DFT results

| formula | space group | case | theory | remark | result | observed |
|---|---|---|---|---|---|---|
| TiNbAl2 | P4/mmm | - | DFT (r2SCAN) | - | lattice constant a 3.990 Å; lattice constant c 4.091 Å | - |
| CrFeNi6 | P4/mmm | platinum on the nickel site (next to 2 Cr, 2 Fe and 8 Ni), 1 in every 24 substituted | DFT (r2SCAN) | - | lattice constant a 3.548 Å; lattice constant c 7.095 Å; mean distance from the doped site to its 12 nearest neighbours 2.556 Å; change in volume per atom 1.684 % | - |
| rhombohedral bismuth(III) telluride | - | sulfur on the tellurium site (3-fold site), 1 in every 21 substituted | r2SCAN+D3(BJ) | - | lattice constant a 4.374 Å; mean distance from the doped site to its 3 nearest neighbours 2.759 Å | - |
| RuB | P-6m2 | Co substituting for Ru, 1 in 18 | DFT (r2SCAN) | - | lattice constant a 2.854 Å; lattice constant c 2.828 Å; mean distance from the doped site to its 6 nearest neighbours 2.140 Å; change in volume per atom -0.813 % | - |
| Pb5Zn5Se8Te2 | P1 | - | DFT (r2SCAN) | - | lattice constant a 4.133 Å; lattice constant b 10.26 Å; lattice constant c 15.31 Å | - |
| half-Heusler ThRhSb | - | tellurium on the antimony site, 1 in every 8 substituted | DFT (r2SCAN) | - | lattice constant a 6.704 Å; mean distance from the doped site to its 4 nearest neighbours 2.949 Å; change in volume per atom 0.012 % | - |
| Ti2IrRhNi2Al2 | P-4m2 | - | DFT (r2SCAN) | - | lattice constant a 4.217 Å; lattice constant c 6.045 Å | - |
| LaZrN2 | R-3m | - | DFT (r2SCAN) | - | lattice constant a 3.384 Å; lattice constant c 17.69 Å | - |
| Ga4NAs3 | Amm2 | silicon on the gallium site (next to 2 N), 1 in every 16 substituted | DFT (r2SCAN) | - | lattice constant a 3.964 Å; lattice constant b 7.593 Å; lattice constant c 10.66 Å; mean distance from the doped site to its 2 nearest neighbours 1.742 Å; change in volume per atom 2.278 % | - |
| InSiS3 | P-31m | - | r2SCAN+D3(BJ) | - | lattice constant a 6.202 Å; lattice constant c 6.520 Å | - |
| Ba2NCl | R-3m | iodine on the chlorine site, 1 in every 7 substituted | DFT (r2SCAN) | - | lattice constant a 4.121 Å; lattice constant c 23.20 Å; mean distance from the doped site to its 6 nearest neighbours 3.463 Å; change in volume per atom 2.336 % | - |
| Tl2CdSnCl6 | R3 | bismuth on the tin site, 1 in every 4 substituted | DFT (r2SCAN) | - | lattice constant a 7.541 Å; lattice constant c 18.47 Å; mean distance from the doped site to its 6 nearest neighbours 2.755 Å; change in volume per atom 1.165 % | - |
| Ce2In | P63/mmc | - | DFT (PBEsol) | - | lattice constant a 5.373 Å; lattice constant c 6.557 Å; density 8.004 g/cm³; mean distance to the nearest neighbour 3.161 Å; shortest distance between two atoms 3.102 Å | a = 5.562, c = 6.911 Å (powder) |
| Ir3Ge | I4/mcm | - | DFT (r2SCAN) | - | lattice constant a 5.282 Å; lattice constant c 8.183 Å; density 18.89 g/cm³; mean distance to the nearest neighbour 2.519 Å; shortest distance between two atoms 2.478 Å | - |
| HfRh2Cu | P4/mmm | - | DFT (r2SCAN) | - | lattice constant a 3.999 Å; lattice constant c 3.638 Å | - |
| KCr3S5 | C2/m | manganese on the chromium site (site 1 of 4), 1 in every 12 substituted | DFT (r2SCAN) | not the ground state | lattice constant a 19.64 Å; lattice constant b 3.518 Å; lattice constant c 12.29 Å; mean distance from the doped site to its 6 nearest neighbours 2.454 Å; change in volume per atom 1.060 % | - |